Simulation summary

GeSiO4 in C2, (001) surface, 19.0 Å film by GGA-PBE (remark: doubtful: it includes the strain energy of another functional's geometry) => specific surface energy 1.2 J m-2
Cd2MgS3 in P3m1, neutral vacancy on the Mg sublattice (V_Mg), 24-atom host supercell by GGA-PBEsol => mean outward NN displacement Δr around the defect 0.014 angstrom, maximum host-atom displacement 0.168 angstrom
In3Ga2AlN6 in Cm, In-site Cd (Cd_In) (site 1 of 3), 1-in-9 replacement by r²SCAN => net spin magnetic moment per cell 1 Bohr magnetons, maximum spin magnetic moment on a single atom 0.185 Bohr magnetons
InAlN2 in P3m1, (11-20) surface, 5.0 Å film by GGA-PBEsol => IP 5.2 eV
SnO2 in Pbca, neutral vacancy on the O sublattice (V_O) (site 2 of 2), 48-atom cell, Sn-rich growth conditions by SevenNet-0+D3(BJ) (machine-learned potential) => defect formation enthalpy ΔH_f 1.5 eV
Hf3Zr3N6SO2 in Cm by MACE-MPA-0+D3(BJ) (machine-learned potential) => atomic volume 13 Å3/atom
VTaSe4 in Cmmm, (010) surface, 8.9 Å slab by GGA-PBEsol => work function Φ 5.1 eV
In2B in Pnnm, (001) surface, 3.8 Å film by PBE+D4 => work function Φ 3.9 eV
ordered Sn0.5Ge0.5 in Pmm2, (100) surface, H-terminated 11.0 Å slab by SCAN => IP 4.6 eV
fluorite-type SrCl2 in Fm-3m by WC => theoretical electronic band gap 5.3 eV [measured: band gap 7.5 eV]
TaNbS2F4 in P4/mmm, neutral Ta self-interstitial (Ta_i), 32-atom cell, μ_i = μ_i(pure element) by DFT-LDA (remark: doubtful: it includes the strain energy of another functional's geometry) => defect formation enthalpy ΔH_f 1.6 eV
Sr in Fm-3m by PET-OMat-S (machine-learned potential) => atomic volume 55 Å3/atom [measured: volume 56.32 Å³/atom (diffraction)]
Zn3S2Se in Imm2, Zn-site Al (Al_Zn) (next to 2 S and 2 Se), 1-in-15 replacement by GGA-PBEsol => substitution energy 1.1 eV
Ba2Cl3F in Pmc2_1 by GGA-PBEsol => transverse sound velocity v_t of the polycrystalline aggregate 1.566 km s⁻¹, θ_D^el 179.0 K
L10 FePt in P4/mmm, (110) surface, 7.6 Å slab by LDA (VWN) => total magnetic moment per atom 1.6 Bohr magnetons per atom
YSc2InN4 in R3m, Sc-site Mg (Mg_Sc) (site 1 of 2), doped with 25% magnesium and biaxially strained by -2.4% in the (0001) plane by GGA-PBEsol (remark: doubtful) => unit-cell edge length c 32.02 angstrom